First-principles data

BaCu2GeS4 [P3_121, No. 152] by HSE06 -> computed smallest direct gap 2.39 eV, bandgap calculated with spin–orbit coupling (SOC) 2.36 eV [experiment: band gap 2.49 eV (UV-vis diffuse reflectance)]
CoSi4 [I4/mmm] by r2SCAN -> ρλ along the worst axis 28.6 ×10⁻¹⁶ Ω m²
Ag6ZnGa [P-1, No. 2] by r2SCAN -> interband ε2 at 0.5 eV 78, interband ε2 at 0.75 eV 57, interband ε2 at 1 eV 42, interband ε2 at 1.25 eV 24, interband ε2 at 1.5 eV 15, interband ε2 at 2 eV 8.2
Y3Rh2PdSn3 [P-62m, No. 189] by r2SCAN -> avg. Im ε_inter for λ from 800 to 2500 nm 21